{"formula": "BaGa4", "sg": "I4/mmm", "xc": "r2SCAN", "V/N [Å^3/atom]": 22.4, "observed": "volume 22.48 Å³/atom (diffraction)"}
{"formula": "Ta3W3B2P4", "sg": "Amm2", "case": "no spin", "xc": "PBE", "V/N [Å^3/atom]": 13.8}
{"formula": "Sr(PF6)2", "sg": "P-4m2", "xc": "r²SCAN+rVV10", "V/N [Å^3/atom]": 13.6}
{"formula": "alpha-AgAlO2", "xc": "r2SCAN", "V/N [Å^3/atom]": 11.0, "observed": "AgAlO2 (P63/mmc): volume 11.09 Å³/atom (diffraction)"}
{"formula": "Co2MnWO6", "sg": "R3", "xc": "r²SCAN+U", "V/N [Å^3/atom]": 11.0}
{"formula": "CaLa3CuBi4", "sg": "R3m", "xc": "PBE", "V/N [Å^3/atom]": 33.3}
{"formula": "MnFeCl4", "sg": "R-3m", "xc": "r²SCAN+U+rVV10", "V/N [Å^3/atom]": 22.2}
{"formula": "InGaSe3", "sg": "R3m", "xc": "r²SCAN+rVV10", "V/N [Å^3/atom]": 25.2}
{"formula": "Mg2TcO4", "sg": "C2/c", "xc": "r2SCAN", "V/N [Å^3/atom]": 10.7}
{"formula": "Li8O(BO3)2", "sg": "P-1", "xc": "r2SCAN", "V/N [Å^3/atom]": 8.4}
{"formula": "Cu2ZnSnS4", "sg": "I-4", "xc": "r²SCAN+rVV10", "V/N [Å^3/atom]": 19.6, "observed": "volume 20.02 Å³/atom (293 K, diffraction)"}
{"formula": "Ta3Ni2Si", "sg": "Fd-3m", "xc": "r²SCAN+rVV10", "V/N [Å^3/atom]": 14.2}
{"formula": "Mn3Fe2RuAs3", "sg": "Amm2", "xc": "PBE", "V/N [Å^3/atom]": 13.6}
{"formula": "MnO", "sg": "P6_3/mmc", "xc": "r²SCAN+U", "V/N [Å^3/atom]": 11.0, "observed": "MnO (Fm-3m): volume 10.98 Å³/atom (diffraction)"}
{"formula": "ThPtSi", "sg": "P6_3/mmc", "xc": "r2SCAN", "V/N [Å^3/atom]": 21.3}
{"formula": "Ac3O3I2Cl", "sg": "P2_1/m", "case": "NSP calculation", "xc": "r²SCAN+rVV10", "V/N [Å^3/atom]": 25.8}
{"formula": "CuSe2Cl", "sg": "P2_1/c", "xc": "r²SCAN+D4", "V/N [Å^3/atom]": 23.6}
{"formula": "CaMo2O7", "sg": "Cmc2_1", "xc": "r²SCAN+U", "V/N [Å^3/atom]": 12.6}
{"formula": "PdB2S4", "sg": "C2/m", "xc": "r²SCAN+rVV10", "V/N [Å^3/atom]": 18.8}
{"formula": "Y2CuFeO6", "sg": "P21/c", "xc": "r²SCAN+U", "V/N [Å^3/atom]": 11.0}
{"formula": "AsN3S20Cl4", "sg": "Pm", "xc": "r²SCAN+D4", "V/N [Å^3/atom]": 27.8}
{"formula": "Hg4OF2", "sg": "Fdd2", "xc": "r²SCAN+rVV10", "V/N [Å^3/atom]": 19.4}
{"formula": "clinopyroxene CaNiGe2O6", "xc": "r²SCAN+U", "V/N [Å^3/atom]": 11.8}
{"formula": "KLi2P", "sg": "Pmmn", "xc": "PBE", "V/N [Å^3/atom]": 22.0}